SrMn3O6 (P-31m) by r2SCAN → volume 12.7 Å^3/atom
LuCu3ZnS4 (Pmc2_1) by r2SCAN → formation energy from the elements -0.93 eV/atom
RbZn4SbAs2 (P4/mmm) by r2SCAN → formation energy from the elements -0.32 eV/atom
wurtzite GaN (P63mc) by PBE → formation energy from the elements -0.44 eV/atom [experiment: formation enthalpy = -160 kJ/mol, or -0.81 eV/atom (298 K, thermochemical tables)]
K2Fe5O10 (R3) by r²SCAN+U → formation energy from the elements -1.45 eV/atom
Fe2IrH (P-3m1) by r2SCAN → density 12.49 g/cc, atomization energy per atom 4.73 eV/atom, DOS(EF) 0.329 per eV per atom
Pd3Pb2S2 (I213) by r2SCAN → formation energy from the elements -0.48 eV/atom
NaVS2 (Cm) by r²SCAN+rVV10 → net magnetic moment μ 0.50 μ_B/atom
indium(I) chloride (Fm-3m) by r2SCAN → volume 32.6 Å^3/atom [experiment: InCl (P213): volume = 29.56 Å³/atom (diffraction)]
FeCo2P (I-4) by r2SCAN → calculated band-gap energy 0.00 eV
NaPb2O4 (Fd-3m) by r2SCAN → net magnetic moment μ 0.00 μ_B/atom
Ni3Pd3SiAs2 (P-62m) by r2SCAN → density 9.29 g/cc, atomization energy per atom 4.50 eV/atom, DOS(EF) 0.62 per eV per atom
Cs2KScF6 (Fm-3m) by r2SCAN → density 3.99 g/cc, E_hull (compound itself excluded from the hull) -42 meV/atom, atomization energy per atom 4.75 eV/atom
SiOS (R-3) by HSE06 → calculated minimum direct energy gap 5.44 eV
Ta3FeB3 (Cmcm) by r2SCAN → volume 11.2 Å^3/atom
V2Os3Si (I4/mmm) by r2SCAN → formation energy from the elements -0.40 eV/atom
KCu6As3 (Cm) by PBEsol, at 300 K with vibrations → PBEsol volume at 300 K including vibrational effects 18.83 Å^3/atom
LaInGaH (P-6m2) by r2SCAN → modulus of elasticity in shear 42.8 GPa, E-modulus 106 GPa
Zn3Te2S (I-4m2) by r²SCAN+rVV10 → net magnetic moment μ 0.00 μ_B/atom
NaAuSb (P6_3mc) by r²SCAN+rVV10 → formation energy from the elements -0.34 eV/atom
LuGaAl (P-6m2) by r2SCAN → modulus of elasticity in shear 65 GPa, E-modulus 156 GPa
Ca2CdN2 (I4/mmm) by DD-r²SCANH with spin-orbit coupling → smallest vertical gap relative to the band gap Eg, both from DD-r2SCANH 0.89 eV
Cr2S3 (C2/m) by r2SCAN → net magnetic moment μ 0.00 μ_B/atom
NH4PBr4 (P-1) by r²SCAN+D4 → volume 21.3 Å^3/atom